Crystal	Symmetry	System	Theory	Result	observed
GaBP2	R3m	+2% biaxial strain in the (0001) plane	PBE+D3(BJ)	V/N 16.1 A^3/atom	-
CaMg2Sb2	P-3m1	-0.5% biaxial strain in the (0001) plane	WC	calculated Eg 0.76 eV	-
delafossite CuAlO2	R-3m	at 4 GPa	DFT-PBEsol	elastic constant C33 624.1 GPa; elastic constant C44 35.89 GPa; polycrystalline Poisson's ratio ν (Hill average) 0.315; vL (polycrystal) 7.700 km/s; vt (polycrystal) 3.998 km/s; Debye temperature from elastic constants 624.5 K	-
IrRhAg2	P3m1	-	DFT-PBEsol	intrinsic resistivity at 300 K 12.6 μΩ·cm	-
cubic BAs	-	+2.4% biaxial strain in the (001) plane	GFN1-xTB (tight binding)	calculated lowest direct bandgap 3.001 eV	unstrained BAs (zinc blende, F-43m): smallest direct gap 4.12 eV (300 K, spectroscopic ellipsometry)
TaV3	Fm-3m	-	DFT-PBEsol	density ρ 9.758 g/cc; mean nearest-neighbour (NN) spacing 2.642 Å; lattice parameter a 6.102 Å; average distance between V and its 8 nearest neighbours 2.642 Å; average distance between Ta and its 8 nearest neighbours 2.642 Å	-
TaTiMo2	Fm-3m	-	DFT-r2SCAN	mean density of states in a window of roughly ±0.2 eV centred on EF 1.181 states/eV per atom; Fermi velocity averaged over the Fermi surface 4.997 10⁵ m/s; intraband plasma frequency ωp (isotropic average) 7.836 eV; bulk resistivity × MFP, directional mean 4.999 10⁻¹⁶ Ω m²	-
InI	Cmcm	at 2 GPa	PET-OMAD-S (machine-learned potential)	K0 31 GPa	-